With r²SCAN, we obtain for Ag2CrSi (space group P4/nmm) a density of 8.38 g/cc, an E_hull (compound itself excluded from the hull) of 57 meV atom⁻¹, a cohesive energy (E_coh) of 3.54 eV/atom and a density of states at the Fermi energy of 0.35 per eV per atom.

With r2SCAN+rVV10, we obtain for monoclinic YBeBO5H2 (space group P2_1) a G-modulus of 70 GPa and a tensile modulus of 165 GPa.

Calculations on NiFe2O4 (space group Imma) with the RPA on the spins' coupling (on r2SCAN+U's orbitals) yield a RPA energy gain of ferromagnetic over antiparallel alignment of -188 meV per magnetic atom.

Calculations on orthorhombic Hf2CoO5 (space group Cmc2_1) with r2SCAN+U yield a formation energy of -3.21 eV/atom.

Calculations on monoclinic ScSrO (space group P2/m) with GGA-PBEsol (remark: the magnetic order is undecided) yield a net magnetic moment μ of 0.02 Bohr magnetons per atom.

Calculations on tetragonal Mo3Fe4O14 (space group P4_2/mcm) with r2SCAN+U yield a noncollinear (NCL) energy gain ΔE vs. the lowest collinear (CL) state of 5.0 meV per magnetic atom, an energy lowering due to spin noncollinearity with the structure frozen of 7.2 meV per magnetic atom, an energy lowering from the most stable planar or collinear to a non-coplanar spin structure of 0.0 meV per magnetic atom, an energy gain ΔE of the lowest spin order identified, collinear or noncollinear, vs. the candidate's own order of 5.0 meV per magnetic atom, a relative spin angle θ for the closest neighbors that are not collinear of 107 deg and a m_net per magnetic atom (spins free to rotate) of 1.01 Bohr magnetons.

Calculations on LaCo (space group I41/amd) with r²SCAN yield a transport spin polarization for the optimal current direction of 37 %, a largest altermagnetic band splitting of 0.63 eV, an average altermagnetic spin splitting of 0.079 eV and a stabilization energy of the best altermagnetic state over the best non-altermagnetic state of 14.2 meV per magnetic atom.

With r²SCAN, we obtain for hexagonal ZrB3 (space group P-6m2) a net magnetic moment μ of 0.00 Bohr magnetons per atom.

With r²SCAN, we obtain for Cu2Ga5O2N (space group Pmm2) a density of 5.77 g/cc, an E_hull (compound itself excluded from the hull) of 308 meV atom⁻¹, a cohesive energy (E_coh) of 3.82 eV/atom and a density of states at the Fermi energy of 0.16 per eV per atom.

Calculations on rhombohedral HfSiF8 (space group R-3m) with r2SCAN+rVV10 yield an average volume per atom of 10.6 Å³/atom.

Calculations on trigonal MgLiNaS2 (space group P3m1) with AFQMC on cohesion (against r2SCAN+rVV10) yield an AFQMC correction to the cohesive energy of -0.05 eV/atom.

With r2SCAN+rVV10, we obtain for NiAlSb (space group F-43m) a density of 6.72 g/cc, an E_hull (compound itself excluded from the hull) of 86 meV atom⁻¹, a cohesive energy (E_coh) of 4.18 eV/atom and a density of states at the Fermi energy of 0.25 per eV per atom.

With r²SCAN, we obtain for the (11-2) surface of Be9BO9N (space group Cm) (remark: may be polar) a surface energy γ of 1.69 J/m².

With r²SCAN, we obtain for triclinic SnGa2Fe (space group P-1) a formation energy of 0.03 eV/atom.

With r²SCAN, we obtain for Ni2Pd7Sb (space group C2/m) an average volume per atom of 14.8 Å³/atom.

With r²SCAN, we obtain for TaMn2SiC2 (space group P63/mmc) a compression modulus of 169 GPa.

Calculations on monoclinic V2O5 (space group C2/c) with HSE06 yield a calculated smallest direct gap of 2.99 eV. When V2O5 (Pmmn) is measured, the smallest direct gap is 2.3 eV (powder, diffuse reflectance).

Calculations on orthorhombic TiGa2MgO6 (space group Pna2_1) with r2SCAN+rVV10 yield a formation energy of -2.72 eV/atom.

With r2SCAN+U+rVV10, we obtain for triclinic CrCuF8 (space group P-1) a formation energy of -2.03 eV/atom.

Calculations on orthorhombic Co3LaSr2O8 (space group Pbcm) with r2SCAN+U yield a formation energy of -2.25 eV/atom.

With r²SCAN, we obtain for Al2Hf3N5 (space group P63/mmc) an average volume per atom of 11.7 Å³/atom.

Calculations on monoclinic CuTiO5Te (space group P2_1/c) with r2SCAN+rVV10 yield a calculated Eg of 1.38 eV.

With r²SCAN, we obtain for orthorhombic Bi2SrRaRbFr(011) surface (space group Pmc2_1) a surface energy γ of 0.30 J/m².

Calculations on AgSbSe (space group P21/c) with r2SCAN+rVV10 yield a G-modulus of 21 GPa and a tensile modulus of 54 GPa.

Calculations on trigonal AlTiY2 (space group P3) with r²SCAN yield a density of 4.32 g/cc, an E_hull (compound itself excluded from the hull) of 121 meV atom⁻¹, a cohesive energy (E_coh) of 4.27 eV/atom and a density of states at the Fermi energy of 0.91 per eV per atom.

With r2SCAN+DMFT at 600 K, paramagnetic, we obtain for trigonal Ti3Hf2N4 (space group P-3m1) a mass enhancement m*/m from DFT+DMFT of 1.20, a coefficient of the T-linear electronic heat capacity per formula unit in DMFT of 8.7 mJ/(mol K²), a max. local √⟨m_z²⟩ (DMFT) of 1.50 Bohr magnetons, a largest dynamically screened local magnetic moment along a single axis in the paramagnetic phase (DMFT) of 0.10 Bohr magnetons and a band gap of the paramagnetic state from DMFT of 0.0 eV.

With r2SCAN+U, we obtain for monoclinic Mo4MgO8 (space group C2) a density of 5.24 g/cc and an E_hull (compound itself excluded from the hull) of 139 meV atom⁻¹.

With HSE06, we obtain for orthorhombic MnBaO2 (space group Pna2_1) a mean altermagnetic spin-splitting energy calculated with the HSE06 hybrid functional of 0.012 eV.

With r2SCAN+rVV10, we obtain for tetragonal Ga2PdSe4 (space group I4/m) a density of 5.70 g/cc, an E_hull (compound itself excluded from the hull) of 17 meV atom⁻¹ and a cohesive energy (E_coh) of 3.63 eV/atom.

Calculations on orthorhombic MnMoP (space group Pnma) (double counting: fixed, bands: r2scan, kelvin: 600) with r2SCAN+DMFT at 600 K with a fixed double counting, paramagnetic yield a band gap of the paramagnetic state from DMFT of 0.0 eV, a largest dynamically screened local magnetic moment along a single axis in the paramagnetic phase (DMFT) of 0.88 Bohr magnetons and a max. local √⟨m_z²⟩ (DMFT) of 2.12 Bohr magnetons.

With HSE06, we obtain for BeCN2 (space group Pbcm) a calculated smallest direct gap of 2.63 eV.

With r²SCAN, we obtain for Au2RuO6 (space group I4/mmm) a density of 8.44 g/cc, an E_hull (compound itself excluded from the hull) of 112 meV atom⁻¹ and a cohesive energy (E_coh) of 3.72 eV/atom.